DFT results

* InHgKF<sub>6</sub> (space group No. 163): r2SCAN shifted to the HSE06 gap refractive index at long wavelengths 1.47, electronic permittivity 2.16, refractive index at 589 nm 1.48, birefringence at long wavelengths 0.035, birefringence at 589 nm 0.037, Abbe number 55
* Cu<sub>3</sub>Fe<sub>4</sub>CmO<sub>12</sub> (space group No. 204): r2SCAN+U shifted to the HSE06 gap refractive index at long wavelengths 2.85, electronic permittivity 8.14, refractive index at 589 nm 4.20, onset of direct absorption at 1 per μm 2.08 eV, calculated onset above band gap 0.00 eV, onset of direct absorption at 10 per μm 2.15 eV
* Bi2Se3 (space group R-3c): r2SCAN+rVV10 shifted to the HSE06 gap refractive index at long wavelengths 3.90, electronic permittivity 15.2, refractive index at 589 nm 5.62, birefringence at long wavelengths 0.026, birefringence at 589 nm 0.493, onset of direct absorption at 1 per μm 1.39 eV [measured: Bi2Se3 (R-3m): electronic permittivity = 29 (single crystal, in the basal plane, infrared optics)]
* Li<sub>3</sub>RbSe<sub>2</sub> (space group No. 12): r2SCAN shifted to the HSE06 gap refractive index at long wavelengths 1.97, electronic permittivity 3.90, refractive index at 589 nm 2.06, birefringence at long wavelengths 0.012, birefringence at 589 nm 0.018, Abbe number 16
* Na2CdSnSe2S2 (space group C2): r2SCAN+rVV10 shifted to the HSE06 gap refractive index at long wavelengths 2.36, electronic permittivity 5.59, refractive index at 589 nm 2.55, birefringence at long wavelengths 0.206, birefringence at 589 nm 0.227, onset of direct absorption at 1 per μm 2.54 eV
* potassium trithiotellurite (space group No. 14): r2SCAN+rVV10 shifted to the HSE06 gap refractive index at long wavelengths 2.07, electronic permittivity 4.27, refractive index at 589 nm 2.18, birefringence at long wavelengths 0.149, birefringence at 589 nm 0.179, Abbe number 11
* CdRb<sub>2</sub>CsF<sub>5</sub> (space group No. 71): r2SCAN shifted to the HSE06 gap refractive index at long wavelengths 1.48, electronic permittivity 2.19, refractive index at 589 nm 1.49, birefringence at long wavelengths 0.007, birefringence at 589 nm 0.008, Abbe number 80
* Ca<sub>2</sub>Ba<sub>2</sub>As<sub>2</sub>O (space group No. 139): r2SCAN+rVV10 shifted to the HSE06 gap refractive index at long wavelengths 2.72, electronic permittivity 7.38, refractive index at 589 nm 2.94, birefringence at long wavelengths 0.194, birefringence at 589 nm 0.008, onset of direct absorption at 1 per μm 1.10 eV